Computed values

| crystal | symmetry | functional | remark | result | experimental value |
|---|---|---|---|---|---|
| TiNb5Cr2C4 | Pm | PET-OMat-S (machine-learned potential) | - | shear modulus (Hill average) 98.14 GPa; Young's modulus (Hill average) 254.9 GPa; highest zone-centre vibration of the computed cell 653.9 cm⁻¹ | - |
| LaAl2Pb2 | P-3m1, No. 164 | SevenNet-0 (machine-learned potential) | - | shear modulus (Hill average) 12.84 GPa; Young's modulus (Hill average) 35.07 GPa; elastic constant C11 63.22 GPa; elastic constant C12 34.00 GPa; elastic constant C13 32.04 GPa; elastic constant C33 68.45 GPa | - |
| Sr2ZrTiO6 | Fm-3m, No. 225 | GGA-PBE | - | shear modulus (Hill average) 95.37 GPa; Young's modulus (Hill average) 239.2 GPa; Poisson's ratio (Hill average) 0.254; longitudinal speed of sound in a polycrystal 7.512 km/s; transverse speed of sound in a polycrystal 4.314 km/s; elastic Debye temperature 602.2 K | - |
| AuYSe2 | P3m1 | PET-OMat-S (machine-learned potential) | - | shear modulus (Hill average) 10.03 GPa; Young's modulus (Hill average) 26.97 GPa; elastic constant C11 64.10 GPa; elastic constant C12 42.57 GPa; elastic constant C13 24.02 GPa; elastic constant C33 21.33 GPa | - |
| NbMoCN | P3m1 | SevenNet-0 (machine-learned potential) | - | shear modulus (Hill average) 93.99 GPa; Young's modulus (Hill average) 257.2 GPa; elastic constant C11 398.1 GPa; elastic constant C12 232.5 GPa; elastic constant C13 292.1 GPa; elastic constant C33 613.7 GPa | - |
| Cd4SSeTe2 | Cm, No. 8 | MACE-MPA-0+D3(BJ) (machine-learned potential) | - | shear modulus (Hill average) 12.25 GPa; Young's modulus (Hill average) 33.60 GPa; Poisson's ratio (Hill average) 0.372; longitudinal speed of sound in a polycrystal 3.310 km/s; transverse speed of sound in a polycrystal 1.494 km/s; elastic Debye temperature 159.9 K | - |
| Ba3SrSn4O12 | P-42m, No. 111 | rigid-ion Morse (force field) | doubtful | shear modulus (Hill average) 91.87 GPa; Young's modulus (Hill average) 229.9 GPa; highest zone-centre vibration of the computed cell 833.8 cm⁻¹; Poisson's ratio (Hill average) 0.251; longitudinal speed of sound in a polycrystal 6.301 km/s; transverse speed of sound in a polycrystal 3.631 km/s | - |
| YTaBr4Cl4 | P2, No. 3 | SevenNet-l3i5+D3(BJ) (machine-learned potential) | - | shear modulus (Hill average) 5.05 GPa; Young's modulus (Hill average) 13.34 GPa; highest zone-centre vibration of the computed cell 400.1 cm⁻¹; energy of mixing from YTaCl8 and YTaBr8 in the P2 structure -6.687 meV/atom; Poisson's ratio (Hill average) 0.320 | - |
| Ru2RhCo2 | R3m, No. 160 | PET-OMat-S (machine-learned potential) | - | shear modulus (Hill average) 135.0 GPa; Young's modulus (Hill average) 333.2 GPa; elastic constant C11 424.1 GPa; elastic constant C12 127.7 GPa; elastic constant C13 87.53 GPa; elastic constant C33 429.4 GPa | - |
| GeSi2C2Sn | P3m1 | SevenNet-l3i5 (machine-learned potential) | - | shear modulus (Hill average) 52.42 GPa; Young's modulus (Hill average) 137.7 GPa; elastic constant C11 179.6 GPa; elastic constant C12 79.50 GPa; elastic constant C13 92.74 GPa; elastic constant C33 231.2 GPa | - |
| TiCo | P4/mmm | PET-OMat-S (machine-learned potential) | - | shear modulus (Hill average) 61.85 GPa; Young's modulus (Hill average) 162.7 GPa; Poisson's ratio (Hill average) 0.315; longitudinal speed of sound in a polycrystal 5.856 km/s; transverse speed of sound in a polycrystal 3.042 km/s; elastic Debye temperature 428.1 K | TiCo (Pm-3m): shear modulus = 54 GPa, Young's modulus = 143 GPa, Debye temperature = 400 K (from elastic constants, quoted from Siethoff) |
| AlGaAs2 | Cm, No. 8 | GGA-PBEsol | - | shear modulus (Hill average) 39.34 GPa; Young's modulus (Hill average) 99.77 GPa; energy of mixing from GaAs and AlAs in the P63mc structure 2.943 meV/atom | - |
| rock-salt CaSe | - | GGA-PBEsol | - | shear modulus (Hill average) 35.08 GPa; Young's modulus (Hill average) 86.25 GPa; elastic constant C11 120.4 GPa; elastic constant C12 19.41 GPa; elastic constant C44 27.40 GPa; Poisson's ratio (Hill average) 0.229 | - |
| Co6Pd | C2/m, No. 12 | PET-OMat-S (machine-learned potential) | - | shear modulus (Hill average) 83.34 GPa; Young's modulus (Hill average) 215.0 GPa | - |
| Ge3Si7 | Imm2, No. 44 | GFN1-xTB (tight binding) | - | shear modulus (Hill average) 42.55 GPa; Young's modulus (Hill average) 108.5 GPa | - |
| ScAlBr2Cl4 | P-1 | PET-OMat-S (machine-learned potential) | - | shear modulus (Hill average) 22.00 GPa; Young's modulus (Hill average) 50.80 GPa; highest zone-centre vibration of the computed cell 313.8 cm⁻¹; energy of mixing from ScAlCl6 and ScAlBr6 in the R-3 structure 8.308 meV/atom | - |